DFT results

Task: estimate the DFT-LDA result for SnSSe (Cm).
Answer: harmonic mean of the directional hole effective masses 0.735 m0

Q: What does PBEsol+D3(BJ) give for MgSiO3 (R3c)?
A: The harmonic mean of the directional hole effective masses is 1.775 m0.

Task: estimate the DFT (r2SCAN) result for GeHf3Sn2N8 (Pm) (remark: doubtful).
Answer: harmonic mean of the directional hole effective masses 2.092 m0

Task: estimate the PBEsol+D3(BJ) result for Ga3Li2NaS3Se3 (P31m, No. 157) (remark: doubtful).
Answer: harmonic mean of the directional hole effective masses 0.495 m0

Q: What does DFT (PBEsol) give for Sc2Ge4TaNbO16 (C2) (remark: doubtful)?
A: The harmonic mean of the directional hole effective masses is 2.981 m0.

Task: estimate the PBE+D3(BJ) result for delta-GaSe.
Answer: harmonic mean of the directional hole effective masses 0.211 m0
Measurements on GaSe (P63mc) find a hole mass of 2.16 m_e (film, 1 layer, in the basal plane, room-temperature ARPES).

Task: estimate the PBE+D3(BJ) result for a 2D slab of Al2Bi2Cu2S3Cl8 (P63/m, No. 176) (number of layers: 1).
Answer: harmonic mean of the directional hole effective masses 0.308 m0

Task: estimate the r²SCAN+D3(BJ) result for a 2D slab of W2Se3Te (C2/m, No. 12) (number of layers: 1).
Answer: harmonic mean of the directional hole effective masses 0.439 m0

Task: estimate the DFT (r2SCAN) result for SnGeSTe (Cm, No. 8).
Answer: harmonic mean of the directional hole effective masses 0.140 m0

Task: estimate the r²SCAN+rVV10 result for 2H-MoTe2 (P63/mmc) (remark: doubtful: two programs disagree under rev-vdW-DF2).
Answer: harmonic mean of the directional hole effective masses 1.358 m0

Task: estimate the DFT (PBEsol) result for Ca4IBr7 (Cm, No. 8).
Answer: harmonic mean of the directional hole effective masses 1.467 m0 and energy relative to the composition-weighted average of CaBr2 and CaI2 in their Pnnm forms 4.812 meV per atom

Q: What does PBE+D3 give for ZnSn2O3 (P21/m, No. 11)?
A: The harmonic mean of the directional hole effective masses is 0.834 m0.